Ca2CdSb2 (Cmc21) / HSE06 / V/N: 30 Å3/atom; vs measured: Ca2CdSb2 (Pnma): volume = 29.25 Å³/atom (120 K, diffraction)
monoclinic Mg5Sn2 (C2/m, No. 12) / PBEsol / V/N: 22 Å3/atom
B2 AgSc (Pm-3m) / r2SCAN (remark: without LO-TO splitting) / ω_max(Γ): 166 1/cm
cubic Au2CoSn (Fm-3m, No. 225) / optB88-vdW (remark: not the ground state; doubtful: it includes the strain energy of another functional's geometry) / E_form: 0.3 eV per atom
monoclinic Y6ScAlN8 (P2/m, No. 10) / GW (G0W0 from HSE06) / computed band gap: 1.2 eV
trigonal LiRhSe2 (P-3m1, No. 164), 8 GPa / PBEsol+DMFT / largest long-lived d-shell local moment in the paramagnetic state: 0.010 μ_B / instantaneous d-shell moment (maximum over sites): 1.160 μ_B
Cu7Pb (Fm-3m) / GFN1-xTB (tight binding) / compression modulus: 74 GPa
rhombohedral BaPbSn2O6 (R32, No. 155) / SCAN / computed band gap: 2.1 eV
orthorhombic MgCdHgS3 (C222_1, No. 20) / PET-OMat-S (machine-learned potential) / V/N: 25 Å3/atom
monoclinic LaV4Cu3O12 (C2/m, No. 12) / r2SCAN / largest atomic spin magnetic moment: 1.200 μ_B
tetragonal TaMnNi2 (P4/mmm, No. 123) / LDA (remark: doubtful: it includes the strain energy of another functional's geometry) / E_form: -0.2 eV per atom
monoclinic Ta2Ge3 (C2/m, No. 12) / MACE-MPA-0 (machine-learned potential) / E_form: -0.1 eV per atom
orthorhombic Al4ZrNbO10 (Amm2, No. 38) / PBEsol+DMFT / largest long-lived d-shell local moment in the paramagnetic state: 0.838 μ_B / instantaneous d-shell moment (maximum over sites): 1.498 μ_B
orthorhombic Ag3TeF8 (C222, No. 21) / SevenNet-0 (machine-learned potential) / frequency of the lowest Γ-point optical mode (negative values denote imaginary frequencies): -41.88 1/cm
trigonal Fe5Ge (P-3m1, No. 164), under biaxial strain of +1% in the (11-20) plane / r2SCAN / N(E) within ~0.2 eV of EF: 0.626 states/eV per atom / spin polarization around the Fermi energy: -43.17 % / largest atomic spin magnetic moment: 2.629 μ_B
BiAlPAs (Cm) / MACE-MPA-0 (machine-learned potential) / V/N: 27 Å3/atom
tetragonal Hf4CrCN4 (I4mm, No. 107) / LAK (remark: doubtful: it includes the strain energy of another functional's geometry) / E_form: -1.5 eV per atom
monoclinic As2Sb2Se3Te3 (Pm, No. 6) / MACE-MPA-0 (machine-learned potential) (remark: doubtful: it relaxed to a cell whose proportions differ from the given one's by over 8%) / E_form: 0.0 eV per atom
tetragonal NaBeBi (P4/nmm, No. 129) / PBE0 / computed Eg (direct): 1.502 eV
Sn8S4SeTe3 (C2/m), -2% uniaxial strain along [001] / r2SCAN / energy difference ΔE with respect to the unstrained lattice: 1.795 meV atom⁻¹ / uniaxial stress (tension positive): -1.002 GPa
PbTiO3 (P21/m) / r2SCAN / θD from the mean sound velocity: 306.3 K; vs measured: PbTiO3 (P4mm): Debye temperature = 337 K (polycrystal, calorimetric, specific heat)
monoclinic InGeS3 (C2/m, No. 12) / r2SCAN+D3(BJ) / E_form: -0.5 eV per atom
Al3B2Sb5 (I-4m2), -3% biaxial strain in the (001) plane / PET-MAD-S 1.6+D3(BJ) (machine-learned potential) / energy difference ΔE with respect to the unstrained lattice: 16.18 meV atom⁻¹ / average in-plane normal stress (+ tensile, − compressive): -3.651 GPa
tetragonal AgIn3P2Se2 (P-4m2, No. 115) / MACE-MPA-0 (machine-learned potential) / V/N: 28 Å3/atom
tetragonal Mg4LaAl3 (P4/mmm, No. 123), ε_biax = -3% in the (100) plane, all other strains zero / r2SCAN / average nearest-neighbour interatomic distance: 2.760 Å / minimum first-shell coordination distance d_min of Al: 2.437 Å / longest Al bond length in the first coordination shell: 2.774 Å
NbCo (Pnma) / MS-PBEl (remark: doubtful: it includes the strain energy of another functional's geometry) / energy relative to the Pmma phase: 0.240 meV atom⁻¹
triclinic In3Ga3NP4As (P1, No. 1), ε_biax = +1.5% in the (010) plane, all other strains zero / r2SCAN+D4 / energy difference ΔE with respect to the unstrained lattice: 5.827 meV atom⁻¹ / average in-plane normal stress (+ tensile, − compressive): 2.847 GPa
trigonal Pb3Mg3SSe5 (P3m1, No. 156), sheared by +1.5% between the [0001] and [1-100] axes / PBEsol / computed band gap: 0.4 eV
monoclinic Ba2Ca2Hg2AsPBi2 (Cm, No. 8) / r2SCAN / V/N: 31 Å3/atom
monoclinic ordered Hf0.5Zr0.5N (C2/m, No. 12), under biaxial strain of +0.5% in the (001) plane / r2SCAN / longest N bond length in the first coordination shell: 2.334 Å / strain along the (001) plane normal: -0.387 %
tetragonal PtTiGeSi (P4mm, No. 99) / M06-SX / N(E) within ~0.2 eV of EF: 0.459 states/eV per atom / average vF: 6.411 10⁵ m/s
cubic HfMnRhNi (F-43m, No. 216) / OFR2 / E_form: -0.4 eV per atom